Simulation summary

formula, space group, functional, result, measured
K2Co3S4, "Fmmm, #69", r2SCAN, effective mass of electrons along the crystallographic a axis 0.79 mₑ; electron effective mass along the c axis 1.3 mₑ; me*[010] 2.2 mₑ, -
Sc6SnP2Se3, "C2/m, #12", r2SCAN, n(P 3p) per atom summed over filled states 4.1; P 3p-band center vs. EF (occupied states) -3.53 eV; n(Se 4p) per atom summed over filled states 4.8; Se 4p-band center vs. EF (occupied states) -4.64 eV, -
InV(BF4)F2, "P1, #1", r2SCAN+U+rVV10, average spin moment per V atom including induced moments 3 μB, -
Cr2MnGaN, "Pmm2, #25", r2SCAN, mean atoms-in-molecules (AIM) basin volume for Cr 11.5 Å^3; mean atoms-in-molecules (AIM) basin volume for Mn 11.5 Å^3; mean atoms-in-molecules (AIM) basin volume for Ga 18.5 Å^3; mean atoms-in-molecules (AIM) basin volume for N 9.7 Å^3, -
Ba2ScTaS6, "P21/c, #14", r2SCAN, mean Bader charge on barium atoms 1.53 e; mean Bader charge on scandium atoms 1.87 e; mean Bader charge on tantalum atoms 2.28 e; mean Bader charge on sulfur atoms -1.20 e, -
Pt2PdGe, "Fmmm, #69", r2SCAN, shortest Pt–Ge distance 2.49 Å; shortest Pd–Ge distance 2.51 Å, -
NaTl3U2S6, "C2/m, #12", r2SCAN+rVV10, density of states at the Fermi level 0.33 per eV per atom, -
Nb3Mn8Zn, Cm, r2SCAN, density of states at the Fermi level 0.72 per eV per atom, -
Cs2Ru(NO)Cl5·2H2O, "P21/c, #14", r2SCAN, volume 20.6 Å³/atom, volume = 20.13 Å³/atom (diffraction)
NaTl3Fe2Cl8, "C2, #5", r2SCAN+U+rVV10 shifted to the HSE06 gap, direct absorption onset at α = 1 μm⁻¹ 3.77 eV; calculated onset–gap separation (E_onset − E_gap) 0.01 eV; direct absorption onset at α = 10 μm⁻¹ 5.17 eV; absorption coefficient at 589 nm from direct transitions 0.00 per μm; photovoltaic efficiency limit of a 0.5 μm film from direct optical transitions 0.3 %, -
SmCo2B2, "I4/mmm, #139", r2SCAN, E_form -0.49 eV atom⁻¹, -
TlCaGeBr5, "C2/c, #15", r2SCAN+rVV10, mean atoms-in-molecules (AIM) basin volume for Tl 32.9 Å^3; mean atoms-in-molecules (AIM) basin volume for Ca 14.0 Å^3; mean atoms-in-molecules (AIM) basin volume for Ge 20.2 Å^3; mean atoms-in-molecules (AIM) basin volume for Br 39.0 Å^3, -
HfV6Ge6, "P6/mmm, #191", r2SCAN, absorptive part of the interband relative permittivity at 3 eV 16; absorptive part of the interband relative permittivity at 5 eV 15, -
ZrPO4, "Cm, #8", r2SCAN, calculated logarithmic volume derivative of the minimum direct bandgap -3.54 eV; bulk modulus (K) 79.8 GPa, -
C5H7N3O2, "P-1, #2", r2SCAN+rVV10, mh* (11° from b) 1.8 mₑ; hole eff. mass (5° from a) 6.8 mₑ, -
LuNiSi3, "Cmmm, #65", r2SCAN, E_form -0.67 eV atom⁻¹, -
Fr2Pb(NO3)2Cl2, "I41/amd, #141", r2SCAN, volume 21.2 Å³/atom, -
Fr2LiYbI6, "Fm-3m, #225", HSE06, size of the largest magnetic moment inside any ytterbium atomic sphere 0.96 μB, -
Y2PtAl3, "R-3m, #166", r2SCAN, E_form -0.86 eV atom⁻¹, -
SrMg4ZnIn2, "R-3m, #166", r2SCAN, C11 74.7 GPa; C12 33.3 GPa; C13 20.5 GPa; C33 38.0 GPa; C44 18.9 GPa; C14 -4.3 GPa, -
Li2BeH4, "I-42m, #121", r2SCAN, shortest Be–H distance 1.42 Å; shortest Li–H distance 1.84 Å, -
K5AuSb2, "R-3m, #166", HSE06, calculated minimum vertical gap between the valence and conduction bands 1.78 eV; calculated fundamental gap including spin–orbit effects 1.40 eV; calculated lowest direct energy gap with spin–orbit effects 1.61 eV, -
CaBi2O4, "Pnma, #62", r2SCAN, calculated minimum vertical gap between the valence and conduction bands 2.01 eV; calculated fundamental gap including spin–orbit effects 1.83 eV, -
SrCaZn4, "Imm2, #44", r2SCAN, compression modulus 44 GPa, -